Computed values

With HSE06, we obtain for CrK2F5 (No. 15) a calculated band-gap energy of 5.29 eV.

Calculations on MgTlSbS3 (No. 11) with r²SCAN+rVV10 yield an atomic volume of 26.5 A^3/atom.

With r2SCAN, we obtain for Sc3MnGa3 (C2/m) a Sc 3d PDOS per atom integrated over occupied states of 1.7, an occupied Sc 3d band center relative to the Fermi level of -1.38 eV, a Mn 3d PDOS per atom integrated over occupied states of 5.6, an occupied Mn 3d band center relative to the Fermi level of -2.90 eV, a Ga 4s PDOS per atom integrated over occupied states of 1.2 and an occupied Ga 4s band center relative to the Fermi level of -6.46 eV.

With r2SCAN, we obtain for TlZnRhF6 (Imma) an electric field gradient Vzz at Rh of 4.36 ×10²¹ V/m² and a Rh quadrupolar asymmetry parameter ηQ of 0.21.

With r2SCAN, we obtain for TlPd3H (No. 221) a N_4d(EF) of Pd in states/(eV·Pd atom) of 0.056, a N_6s(EF) of Tl in states/(eV·Tl atom) of 0.042, a N_6p(EF) of Tl in states/(eV·Tl atom) of 0.14 and a N_1s(EF) of H in states/(eV·H atom) of 0.013.

Calculations on La2CaSrTe4 (No. 10) with r²SCAN+rVV10 yield a free-carrier plasma energy without interband screening of 3.52 eV, a lowest of the three principal unscreened plasma energies of 3.04 eV, a lowest plasmon frequency of 1.32 eV, a width Δ(ħω) of the transparency band above the plasmon of 0.00 eV, an absorptance averaged over the solar spectrum in the opaque limit of 68 % and a visible transmittance T_vis at a film thickness of 10 nm of 82 %.

With r2SCAN, we obtain for ZnEuSrN2 (No. 107) an atomic volume of 18.0 A^3/atom.

Calculations on Tl2SeHCl (No. 11) with r²SCAN+rVV10 yield a b-axis hole effective mass of 0.33 m₀, a hole effective mass at 6° from the a* axis of 0.60 m₀ and a valence-band hole effective mass at an angle of 6° to c of 1.5 m₀.

With r2SCAN, we obtain for La2ScMg5 (I4/mmm) a reflectance trough wavelength of 660 nm and a reflectivity at the dip of 62 %.

Calculations on MgAuAl (Pnma) with r2SCAN yield an ε1 at 633 nm of -12 and an ε″(633 nm) of 13.

With r2SCAN, we obtain for W4VTa (No. 123) a Ta 5d PDOS per atom integrated over occupied states of 4.0, an occupied Ta 5d band center relative to the Fermi level of -2.41 eV, a V 3d PDOS per atom integrated over occupied states of 3.9, an occupied V 3d band center relative to the Fermi level of -1.64 eV, a W 5d PDOS per atom integrated over occupied states of 5.0 and an occupied W 5d band center relative to the Fermi level of -2.44 eV.

With r2SCAN, we obtain for Zn8Ag3Sc (No. 156) an atomic volume of 15.4 A^3/atom.

With r2SCAN, we obtain for PtRuNiTa (No. 47) a reflectivity at 450 nm of 62 %, a reflectivity at 550 nm of 62 %, a reflectivity at 633 nm of 62 % and a reflectivity at 650 nm of 62 %.

Calculations on NbAc2LiO6 (No. 14) with r2SCAN yield a closest Nb–O contact distance of 1.99 Å, a closest Li–O contact distance of 2.15 Å and a closest Ac–O contact distance of 2.51 Å.

With r2SCAN, we obtain for RhY7S5 (No. 63) a N(EF) of 0.44 per eV per atom.

Calculations on CaSrBa2Sb2O (No. 71) with r²SCAN+rVV10 yield a conduction-band density-of-states effective mass of 0.27 m₀, an effective density of states for electrons at T = 300 K of 3.6e+18 cm^-3, an energy offset of the second conduction band from the first of 0.96 eV, an effective hole mass of 0.27 m₀, a valence band DOS mass of 0.50 m₀ and an effective density of states in the valence band at 300 K of 8.8e+18 cm^-3.

Calculations on Ag3Y2CsS5 (No. 63) with r2SCAN yield a hole mass along the a-axis of 0.39 m₀, a mh* (∥ c) of 1.4 m₀ and a b-axis hole effective mass of 2.1 m₀.

With r²SCAN+rVV10, we obtain for C18H6S3 (No. 4) an average Bader volume of C of 10.0 Å3, an average Bader volume of H of 6.1 Å3 and an average Bader volume of S of 26.3 Å3.

Calculations on VB (No. 141) with r2SCAN yield a minimum B–B interatomic distance of 1.80 Å and a closest V–B contact distance of 2.22 Å.

With r2SCAN, we obtain for Ga3CuLa2 (No. 69) a free-carrier plasma energy without interband screening of 2.82 eV, a lowest of the three principal unscreened plasma energies of 2.72 eV, a lowest plasmon frequency of 12.84 eV, an absorptance averaged over the solar spectrum in the opaque limit of 49 %, a visible transmittance T_vis at a film thickness of 10 nm of 31 % and a width of the hyperbolic region of 0.00 eV.

With HSE06, we obtain for RhPtF6 (No. 2) a largest absolute integrated magnetization in any Pt atomic sphere of 0.56 Bohr magnetons.

Calculations on Nb3HfMg2N6 (No. 12) with r2SCAN yield a reflectance trough wavelength of 430 nm and a reflectivity at the dip of 29 %.

Calculations on CrIr3 (Pm-3m) with r2SCAN yield a free-carrier plasma energy without interband screening of 7.50 eV, an absorptance averaged over the solar spectrum in the opaque limit of 32 %, a visible transmittance T_vis at a film thickness of 10 nm of 9 % and an interband ε2 averaged over 800–2500 nm of 38.

With r2SCAN, we obtain for Zn3MgS4 (No. 215) a band gap Eg neglecting spin-orbit coupling (r2SCAN) of 2.94 eV. In the lab, Zn0.75Mg0.25S (alloy, P63mc) shows a band gap of 3.95 eV (film, 300 K, optical transmission).

With r²SCAN+rVV10, we obtain for C11H10N2O5 (No. 2) a dE_g/dP of -66.3 meV/GPa, a calculated band gap volume deformation potential of 0.92 eV, a calculated change in the smallest direct energy gap per unit volumetric strain of 0.62 eV and a B of 13.9 GPa.

With r2SCAN, we obtain for RuCo2Hf3 (No. 123) (remark: metallic, and in good metals electrons carry most of the heat) a ratio of bulk modulus to shear modulus of 1.86, a longitudinal sound velocity vL of 4.75 km/s, a transverse wave speed cT of 2.66 km/s, a Debye sound velocity vD of 2.96 km/s, a Debye temperature TD of 347 K and a theoretical minimum κL of 0.87 W m-1 K-1.

With r2SCAN, we obtain for Zn6SrBa5 (No. 65) a Bader partial charge averaged over Ba sites of 1.04 e, a Bader partial charge averaged over Sr sites of 1.25 e and a Bader partial charge averaged over Zn sites of -1.07 e.

With r2SCAN, we obtain for Ga4IrCo3 (No. 139) a magnetization of 0.054 T and a spin polarization of the density of states at the Fermi level of -8 %.

Calculations on AlAg3Mg2 (No. 65) with r2SCAN yield an Ag 4d PDOS per atom integrated over occupied states of 9.8, an occupied Ag 4d band center relative to the Fermi level of -5.73 eV, an Al 3p PDOS per atom integrated over occupied states of 3.0 and an occupied Al 3p band center relative to the Fermi level of -3.55 eV.

With GW (G0W0@r²SCAN), we obtain for MgCrO4 (Cmcm) a calculated direct band gap of 4.89 eV, a QP weight at the VBM of 0.73 and a quasiparticle residue at the bottom of the conduction band of 0.74.

With r2SCAN, we obtain for CaAu2Zn2Ga (P-3m1) an Au 5d PDOS per atom integrated over occupied states of 9.7, an occupied Au 5d band center relative to the Fermi level of -5.11 eV, a Zn 3d PDOS per atom integrated over occupied states of 10, an occupied Zn 3d band center relative to the Fermi level of -7.76 eV, a Ga 4s PDOS per atom integrated over occupied states of 1.6 and an occupied Ga 4s band center relative to the Fermi level of -6.30 eV.

With r2SCAN, we obtain for PrTl (Pm-3m) a Bader partial charge averaged over Pr sites of 1.22 e and a Bader partial charge averaged over Tl sites of -1.22 e.